DFT results

rhombohedral GaAl$_6$N$_7$ (R3m, #160) (biaxially strained by -3% in the (0001) plane) was studied in PBEsol, where its volume equals 10.1 Å³ per atom.
Within PBE, B27 TiSi (under uniaxial strain of -3% in the [100] direction) is found to have a volume of 14.8 Å³ per atom.
monoclinic IrNi$_7$Si$_8$ (Cm, #8) (P = 2 GPa) was studied in PW91, where its volume equals 12.5 Å³ per atom.
Within PBEsol, monoclinic Ti$_2$IrPtSi$_4$ (Pm, #6) is found to have a volume of 14.2 Å³ per atom.
Within rev-vdW-DF2, tetragonal Sn$_4$ZnS$_5$ (I4/mmm, #139) (P = 3 GPa) is found to have a volume of 22.4 Å³ per atom.
Ca2BiNbO6 (P4/mmm) was studied in PBE, where its volume equals 15.2 Å³ per atom.
Within PBE, Li3CuO3 (P42/mnm) (-3% biaxial strain in the (001) plane) is found to have a volume of 9.6 Å³ per atom.
tetragonal BaCo$_2$Bi$_2$O (P4/mmm, #123) was studied in PBE, where its volume equals 22.7 Å³ per atom.
cubic Ru$_3$Pt (Pm-3m, #221) was studied in PET-OMat-S (machine-learned potential), where its volume equals 14.2 Å³ per atom.
Within PBEsol, rhombohedral ScIn$_3$O$_6$ (R3, #146) (under uniaxial strain of -2% in the [0001] direction) is found to have a volume of 12.4 Å³ per atom.
Within PBEsol, trigonal Ti$_3$Ta$_3$Al$_2$C$_4$ (P3m1, #156) (biaxially strained by +0.5% in the (10-10) plane) is found to have a volume of 12.8 Å³ per atom.
Within PBEsol, tetragonal Ti$_2$PdZn (P4/mmm, #123) (biaxially strained by -1% in the (001) plane) is found to have a volume of 15.1 Å³ per atom.
hexagonal Hf$_2$NbMoN$_4$ (P-6m2, #187) was studied in PBE, where its volume equals 11.1 Å³ per atom.
Experiment gives unstrained BaFI (P4/nmm) a volume of 28.74 Å³/atom (diffraction). Within PET-MAD-S 1.6 (machine-learned potential), PbFCl-type BaFI (under uniaxial strain of -2.25% in the [110] direction) (remark: doubtful: it relaxed to a cell whose proportions differ from the given one's by over 8%) is found to have a volume of 29.2 Å³ per atom.
Experimentally, unstrained Nb3Sb (Pm-3n) has a volume of 18.24 Å³/atom (diffraction). Within PET-OMat-S (machine-learned potential), A15 Nb$_3$Sb (under uniaxial strain of -0.8% in the [001] direction) is found to have a volume of 18.8 Å³ per atom.
When AlSb (F-43m) at ambient pressure is measured, the volume is 28.86 Å³/atom (diffraction). Within r2SCAN, AlSb (F-43m) (at 1.5 GPa) is found to have a volume of 28.6 Å³ per atom.
orthorhombic LiSbTe$_2$ (Pnnm, #58) was studied in PBEsol, where its volume equals 27.9 Å³ per atom.
As measured, unstrained Si3N4 (P31c) has a volume of 10.49 Å³/atom (diffraction). Within LDA, alpha-Si3N4 (P31c) (+2.4% biaxial strain in the (0001) plane) is found to have a volume of 10.7 Å³ per atom.
Measurements on Ru (P63/mmc) at ambient pressure find a volume of 13.55 Å³/atom (diffraction). cubic Ru (Fm-3m, #225) (P = 4 GPa) was studied in GFN1-xTB (tight binding), where its volume equals 13.8 Å³ per atom.
orthorhombic Cd$_3$MnTe$_4$ (Pmm2, #25) was studied in MACE-MPA-0 (machine-learned potential), where its volume equals 35.8 Å³ per atom.
As measured, HgS (F-43m) has a volume of 25.05 Å³/atom (diffraction). β-HgS (F-43m, #216) was studied in r2SCAN, where its volume equals 26.2 Å³ per atom.
orthorhombic Sb$_2$SSeI$_2$ (Pmn2$_1$, #31) (under uniaxial strain of -1.2% in the [010] direction) was studied in MACE-MPA-0+D3(BJ) (machine-learned potential), where its volume equals 30.7 Å³ per atom.
Measurements on FeF2 (P42/mnm) find a volume of 12.16 Å³/atom (diffraction). Within r2SCAN, rutile FeF$_2$ (P4$_2$/mnm, #136) is found to have a volume of 12.0 Å³ per atom.
Measurements on unstrained SiC (51-layer polytype, R3m) find a volume of 10.34 Å³/atom (diffraction). 51R-SiC (R3m, #160) (under uniaxial strain of +1.5% in the [0001] direction) was studied in Tersoff (force field), where its volume equals 10.2 Å³ per atom.
trigonal NbMoSe$_3$Te (P3m1, #156) was studied in vdW-DF-cx, where its volume equals 22.2 Å³ per atom.
Within PET-OMat-S (machine-learned potential), hexagonal HfZrNi$_2$Al$_2$ (P-62m, #189) is found to have a volume of 15.8 Å³ per atom.
NbPI (P3m1) was studied in LDA, where its volume equals 21.9 Å³ per atom.
orthorhombic Sn$_2$SiGe$_3$ (Imm2, #44) (biaxially strained by -1% in the (001) plane) was studied in GFN1-xTB (tight binding), where its volume equals 26.1 Å³ per atom.
Within PBE, Fe3Co5B4 (Amm2) (+3% uniaxial strain along [010]) is found to have a volume of 8.9 Å³ per atom.
Within rev-vdW-DF2, trigonal WTiSTe$_3$ (P3m1, #156) is found to have a volume of 23.9 Å³ per atom.
Within PBE, trigonal ordered In$_{0.5}$Ga$_{0.5}$P (P3m1, #156) is found to have a volume of 23.6 Å³ per atom.
Within PET-OMat-S (machine-learned potential), rhombohedral Al$_2$RuFeO$_6$ (R3, #146) (biaxially strained by +0.75% in the (0001) plane) is found to have a volume of 10.0 Å³ per atom.